DFT results

Al3As2P (Cm, No. 8), Mg substitutional on Al (site 2 of 6), 1-in-18 replacement by PBE -> theoretical maximum gap around the Fermi energy 1.492 eV, theoretical energy gap between occupied and unoccupied states 0.000 eV
AlAsGa2P2 (Imm2, No. 44), neutral As-on-Ga antisite (next to 4 P), 30-atom supercell by HSE06@PBE -> theoretical maximum gap around the Fermi energy 0.891 eV, theoretical energy gap between occupied and unoccupied states 0.837 eV
Br2Ni, S substitutional on Br in a sheet, 1-in-24 replacement by HSE06 (remark: doubtful: the run may have ended in a false, metastable or unconverged electronic or spin state) -> theoretical maximum gap around the Fermi energy 1.462 eV, theoretical energy gap between occupied and unoccupied states 1.319 eV, maximum local spin moment 1.596 Bohr magnetons
BeO (P42/mnm, No. 136) by HSE06 -> theoretical maximum gap around the Fermi energy 9.096 eV, theoretical energy gap between occupied and unoccupied states 9.096 eV; vs experiment: BeO (P63mc): band gap = 10.6 eV
bromargyrite (AgBr), neutral Ag vacancy defect, 32-atom supercell by PBEsol -> theoretical maximum gap around the Fermi energy 0.631 eV, theoretical energy gap between occupied and unoccupied states 0.000 eV; vs experiment: undoped AgBr (Fm-3m): band gap = 2.8 eV
AlGa3In2N6 (P3m1, No. 156), Pb substitutional on In (site 2 of 2), 1-in-8 replacement by HSEsol -> theoretical maximum gap around the Fermi energy 0.751 eV, theoretical energy gap between occupied and unoccupied states 0.000 eV
ordered Sn0.75Si0.25O2 (R-3, No. 148), neutral H interstitial, 24-atom supercell by PBEsol -> theoretical maximum gap around the Fermi energy 1.175 eV, theoretical energy gap between occupied and unoccupied states 0.000 eV
AlS2Tl (P63/mmc, No. 194), Mn substitutional on Al, 1-in-8 replacement by B3LYP (remark: doubtful) -> theoretical maximum gap around the Fermi energy 0.733 eV, theoretical energy gap between occupied and unoccupied states 0.733 eV
LiRbSe (P4/nmm, No. 129), Cd substitutional on Li, 1-in-8 replacement by PBE -> theoretical maximum gap around the Fermi energy 1.762 eV, theoretical energy gap between occupied and unoccupied states 0.000 eV
SnSi7 (P-43m) by HSE06@PBE -> theoretical maximum gap around the Fermi energy 0.720 eV, theoretical energy gap between occupied and unoccupied states 0.720 eV
ordered GeS0.5Se1.5 (C2, No. 5), P substitutional on Se (site 1 of 2), +2% (100) epitaxial strain ({001} in tetragonal indexing), dopant fraction 1/18 by RPBE -> theoretical maximum gap around the Fermi energy 1.261 eV, theoretical energy gap between occupied and unoccupied states 0.602 eV
SSeW (P-3m1, No. 164) by MS2 -> theoretical maximum gap around the Fermi energy 0.902 eV, theoretical energy gap between occupied and unoccupied states 0.902 eV; vs experiment: SSeW (P3m1): optical gap = 1.89 eV (film, 1 layer, 4 K, reflectance contrast and photoluminescence)
S2Se3Te3Zr4 (P3m1, No. 156), neutral Zr vacancy defect (site 1 of 4), 48-atom supercell by PBE0 -> theoretical maximum gap around the Fermi energy 1.007 eV, theoretical energy gap between occupied and unoccupied states 1.007 eV
Ge3Si3N8 (R3), neutral N interstitial, 28-atom cell by r2SCAN (remark: doubtful) -> theoretical maximum gap around the Fermi energy 1.125 eV
SiO2 (P1), neutral H interstitial, 24-atom cell by HSE06@PBE -> theoretical maximum gap around the Fermi energy 6.706 eV, theoretical energy gap between occupied and unoccupied states 6.706 eV, net spin magnetisation per cell 1 Bohr magnetons, maximum local spin moment 0.264 Bohr magnetons; vs experiment: undoped SiO2 (quartz, P3121): band gap = 9.0 eV (approximate)
Mg2O7Zn5 (R3m, No. 160) by PBE -> theoretical maximum gap around the Fermi energy 1.016 eV, theoretical energy gap between occupied and unoccupied states 1.016 eV
ordered CsCl0.5Br0.5 (P4/mmm, No. 123), neutral Br vacancy defect, biaxial ε∥ = +1.2% on (001), 32 atoms/cell by PBE -> theoretical maximum gap around the Fermi energy 3.846 eV, theoretical energy gap between occupied and unoccupied states 0.147 eV
Al3GaO6 (Cm) by PBEsol0 -> theoretical maximum gap around the Fermi energy 6.493 eV, theoretical energy gap between occupied and unoccupied states 6.493 eV; vs experiment: Al3GaO6 (alloy, R-3c): band gap = 7.88 eV (film, XPS energy-loss onset)
ordered Ge0.25Si0.75 (Pmm2, No. 25), +1% biaxial strain in the (100) plane ({110} of the parent cubic lattice) by RPBE -> theoretical maximum gap around the Fermi energy 0.398 eV, theoretical energy gap between occupied and unoccupied states 0.398 eV
ordered Ga0.5Al0.5As (P3m1, No. 156), Zn substitutional on Al, -0.8% biaxial strain in the (0001) plane, 1/9 doping by PBE -> theoretical maximum gap around the Fermi energy 0.696 eV, theoretical energy gap between occupied and unoccupied states 0.000 eV
B4GaP5 (Cm, No. 8) by HSE06 -> theoretical maximum gap around the Fermi energy 1.288 eV, theoretical energy gap between occupied and unoccupied states 1.288 eV
ordered GaSe0.25S0.75 (P3m1, No. 156) by PBE0@PBE -> theoretical maximum gap around the Fermi energy 2.793 eV, theoretical energy gap between occupied and unoccupied states 2.793 eV
paraelectric ISSb by HSE06@PBE -> theoretical maximum gap around the Fermi energy 2.293 eV, theoretical energy gap between occupied and unoccupied states 2.293 eV; vs experiment: optical gap = 1.95 eV (paraelectric, 300 K, optical absorption edge)
Ga2AlN3 (P3m1), neutral Ga vacancy (site 1 of 4), 48-atom cell by PBEsol+D3(BJ) (remark: doubtful) -> theoretical maximum gap around the Fermi energy 0.989 eV, theoretical energy gap between occupied and unoccupied states 0.112 eV; vs experiment: Ga2AlN3 (alloy, P63mc): band gap = 4.09 eV (film, photoluminescence peak)